First-principles data

* MnRh2Al4 (space group R-3m), on the lattice of MnCo2Al4: PBEsol+DMFT largest paramagnetic-state d-shell local moment at long times 2.675 μB, max. instantaneous d moment 2.991 μB
* InSbS3 (space group P3m1), lattice fixed to that of InSbSe3: LDA theoretical E_g 0.58 eV
* Cr2In2C (space group P63/mmc): r²SCAN density of states N(E) averaged over approximately E_F ± 0.2 eV 0.509 states/eV per atom, spin polarization ratio near the Fermi energy 13.50 %, maximum spin magnetic moment on a single atom 1.363 μB
* CaEuFe4Si4 (space group Cmmm), biaxial ε_∥ = -3%, (010) plane: SCAN+rVV10 (remark: doubtful: the average over energy may be far from the value at the Fermi level itself, and can even change the other way) density of states N(E) averaged over approximately E_F ± 0.2 eV 0.861 states/eV per atom
* CsBi4Te6 (space group C2/m), +1% biaxial strain in the (100) plane: HSE lattice constant a 52.15 Å, length of lattice vector b 4.452 Å, c-axis lattice parameter 14.83 Å, calculated density 6.822 g/cm3, mean NN distance 3.112 Å, min. Bi–1NN distance 2.961 Å; vs experiment: CsBi4Te6 (C2/m): a = 51.92, b = 4.402, c = 14.512 Å (single crystal, 293 K, single-crystal X-ray diffraction, on the paper's own axes); unstrained CsBi4Te6 (C2/m): density 7.088 g/cm³ (single crystal, 293 K, X-ray density, single-crystal X-ray diffraction)
* SiBi4Te7 (space group P-3m1): GFN1-xTB (tight binding) (remark: without LO-TO splitting) top zone-centre optical mode 240 cm^-1
* PbTi3O7 (space group P21/m), -2% uniaxial strain along [100]: GFN1-xTB (tight binding) theoretical minimum direct band gap 1.534 eV
* C10H8P3O6V (space group C2): r2SCAN+D3(BJ)-ATM (remark: doubtful) hole eff. mass (directional harmonic avg.) 3.759 m0